Calculated properties

Crystal & Space group & Case & Theory & Remark & Result & experiment \\
\hline
PdNiCu & I4mm & - & DFT-r2SCAN & - & net moment 0.28 μB per atom & - \\
KGaH2(001) slab & Cmcm & 9.0 Å film & DFT-HSE06 & - & ionization potential 3.04 eV & - \\
Zn2SiO4 & I-42d & Au substituting for Si, 1 in 4 & vdW-DF-cx & - & net spin moment of the cell 1 μB; largest spin moment on one atom 0.269 μB & - \\
Y2IrSi & C2 & - & DFT (LDA) & - & density of states within about 0.4 eV of the Fermi level 0.738 states/eV per atom & - \\
LaYSi2 & Amm2 & - & DFT (LDA) & - & calculated band gap 0.00 eV & - \\
NaNiO2(100) slab & Pmmn & 5.6 Å film & DFT-PBEsol & - & work function 4.40 eV & - \\
cadmoselite (CdSe) & - & (10-10) slab, 7.5 Å film & r2SCAN+D4 & doubtful: it includes the strain energy of another functional's geometry & surface energy 0.39 J/m² & - \\
YS2(010) slab & C2/m & 8.5 Å film & DFT-PBEsol & - & calculated smallest direct gap 1.769 eV & - \\
CaAu2AgAl2 & P-3m1 & - & TM & doubtful: it includes the strain energy of another functional's geometry & energy of formation -0.41 eV per atom & - \\
BaAuSbTe3 & P21/m & - & vdW-DF2 & doubtful: the gap is so narrow that the bands may be inverted & mean electron mass 0.22 electron masses & - \\
Y6PtIn2 & P-62m & Ta substituting for Y (14-fold site), 1 in 18 & DFT-HSE06 & - & density of states within about 0.4 eV of the Fermi level 0.873 states/eV per atom & - \\
CrZn6 & I4/mmm & In substituting for Zn (site 1 of 2), 1 in 24 & PBEsol+DMFT & - & largest lasting moment of a d shell in the paramagnet 0.877 μB; largest instantaneous moment of a d shell 2.200 μB & - \\
V5MoFe2 & I4/mmm & - & PBEsol+DMFT & - & largest lasting moment of a d shell in the paramagnet 0.288 μB; largest instantaneous moment of a d shell 1.859 μB & - \\
Ti2VPt & Ama2 & - & DFT-HSE06 & - & density of states within about 0.4 eV of the Fermi level 0.589 states/eV per atom; shear modulus (Hill average) 91.71 GPa; Young's modulus (Hill average) 238.2 GPa; highest zone-centre vibration of the computed cell 342.5 cm⁻¹; energy of mixing from Ti3Pt and V3Pt in the Pm-3n structure -25.36 meV/atom; Poisson's ratio (Hill average) 0.298 & - \\
YTiO3 & R3c & - & PBEsol+DMFT & - & largest lasting moment of a d shell in the paramagnet 0.741 μB; largest instantaneous moment of a d shell 1.348 μB; mass enhancement of the quasiparticles 2.770 & - \\
LaScO3 & R3c & - & revTPSS & - & volume 13.5 Å³ per atom & LaScO3 (Pnma): volume 13.31 Å³/atom (diffraction) \\
Ti2Co & Fd-3m & Mg substituting for Ti (6-fold site), 1 in 16 & vdW-DF2 & - & density of states within about 0.4 eV of the Fermi level 1.290 states/eV per atom & - \\
Hf3TiS8 & R-3m & - & MACE-MPA-0 (machine-learned potential) & - & transverse speed of sound in a polycrystal 2.397 km/s; elastic Debye temperature 280.5 K & - \\
LaZnGa3 & I4mm & neutral Ga-on-Zn antisite defect, 25-atom cell & r2SCAN+SOC & - & density of states within about 0.4 eV of the Fermi level 0.254 states/eV per atom & - \\
Al4Hf2ZrC6 & R-3m & neutral H in an interstitial position, 52-atom cell & DFT-PBEsol & - & density of states within about 0.4 eV of the Fermi level 0.104 states/eV per atom & - \\
rocksalt BaPo(110) slab & - & 10.0 Å film & DFT-PBEsol & - & electron affinity 2.60 eV & - \\
RuPd2O6 & P-31m & - & r2SCAN+rVV10+SOC & - & net moment 0.22 μB per atom & - \\
HfNb2WN4(11-20) slab & P-6m2 & 7.4 Å film & PET-OMat-S (machine-learned potential) & - & surface energy 1.80 J/m² & - \\
Sc4FeBi(001) slab & C2/c & 10.3 Å film & DFT-PBEsol & - & surface energy 1.41 J/m² & - \\
AgC4N3 & Ima2 & - & PET-OMat-S+D3(BJ) (machine-learned potential) & - & volume 15.5 Å³ per atom & - \\
Sr2SiO4(010) slab & Fddd & 10.2 Å film & DFT-HSE06 & - & mean distance to the nearest neighbour 1.850 Å; distance between the film's outermost nuclei 9.417 Å; shortest distance between two atoms 1.623 Å & - \\
Nb2GaC & R-3m & Pb substituting for Ga, 1 in 7 & DFT-PBEsol & - & substitution energy 1.00 eV & - \\
Ca3CuN2O(110) slab & P4/mmm & 7.4 Å film & DFT-PBEsol & - & density of states within about 0.2 eV of the Fermi level 0.595 states/eV per atom & - \\
TaRh & P4/mmm & - & DFT-PBEsol & - & volume 15.4 Å³ per atom & - \\
UO2F2 & R-3m & free-standing 2D crystal, 3 layers & CHGNet 0.3.0+D3(BJ) (machine-learned potential) & - & cleavage energy 0.13 J/m² & - \\
TiCoGe(100) slab & Pnma & 9.2 Å film & BEEF-vdW & - & work function 3.22 eV & - \\
C15 TiCo2 & Fd-3m & Al substituting for Co, 1 in 16 & DFT-HSE06 & - & substitution energy -1.75 eV & - \\